Simulation summary

| Crystal | Symmetry | Case | Method | Mean atomic volume [Å3/atom] | measured |
|---|---|---|---|---|---|
| Be5STe4 | R3m | - | GGA-PBEsol | 20 | - |
| HfNbWAl9 | Fmm2 | - | HSEsol | 16 | - |
| RaSrBr4 | R-3m | (0001)-plane biaxial strain: +3% | PET-MAD-S 1.6+D3(BJ) (machine-learned potential) | 37 | - |
| Hf2ZrTiO8 | Cmm2 | - | r²SCAN+rVV10 | 12 | - |
| NbWMo4 | Cmm2 | - | HSE | 16 | - |
| YRhZn | Cmcm | - | GGA-PBEsol | 18 | - |
| A7 Sb | - | (11-20)-plane biaxial strain: +1% | vdW-DF3-opt2 | 32 | unstrained Sb (R-3m): volume = 30.21 Å³/atom (299 K, diffraction) |
| CaRu2GeAs | I4mm | -0.5% biaxial strain in the (100) plane | rVV10 | 19 | - |